Calculated properties

1. Ta5Pt [No. 65]: EAM (force field) (remark: without LO-TO splitting) top zone-centre optical mode 162 cm⁻¹
2. AgLi2LaP2 [No. 164]: DFT-LDA lowest zone-centre optic mode frequency (negative when imaginary) 68.12 cm⁻¹
3. rock-salt magnesium selenide [No. 225], under uniaxial strain of -2% in the [111] direction: HSE06 hybrid DFT theoretical minimum direct band gap 3.510 eV, energy difference ΔE with respect to the unstrained lattice 2.970 meV atom⁻¹, applied uniaxial stress (σ > 0 for tension) -2.288 GPa [measured: unstrained MgSe (zinc blende, F-43m): band gap = 4.05 eV (300 K)]
4. LiIrO2 [No. 166]: r2SCAN meta-GGA lowest zone-centre optic mode frequency (negative when imaginary) 13.13 cm⁻¹, ε_∞ (isotropic average) 5.854, directionally averaged long-wavelength refractive index 2.420, birefringence Δn (n_e − n_o) -0.693
5. In2AlGaSe6 [P1]: B1WC (remark: doubtful: it includes the strain energy of another functional's geometry) ΔE_mix vs. Cc InGaSe3 and Cc InAlSe3 0.350 meV atom⁻¹
6. zirconium disilicide [No. 191]: DFT (PBEsol) atomic volume 16.3 A^3/atom [measured: ZrSi2 (Cmcm): volume = 16.71 Å³/atom (diffraction)]
7. Y4PAsBiSb [No. 10]: MACE-MPA-0 (machine-learned potential) atomic volume 27.1 A^3/atom
8. AsSeCl [No. 156]: r2SCAN+D3(BJ) electron effective mass 0.30 m0
9. HgZnSeTe [No. 9]: PET-OMAD-S (machine-learned potential) (remark: without LO-TO splitting) top zone-centre optical mode 213 cm⁻¹
10. MgCd2SeTe2 [No. 8]: r2SCAN meta-GGA formation energy from the elements -0.80 eV/atom
11. KCuO [No. 139]: r2SCAN+rVV10 atomic volume 19.1 A^3/atom [measured: volume = 19.82 Å³/atom (diffraction)]
12. PbSb2O6-type calcium metaantimonate [No. 162], -4.5% equibiaxial strain in (0001): rev-vdW-DF2 atomic volume 12.9 A^3/atom [measured: unstrained CaSb2O6 (P-31m): volume = 13.27 Å³/atom (294 K, diffraction)]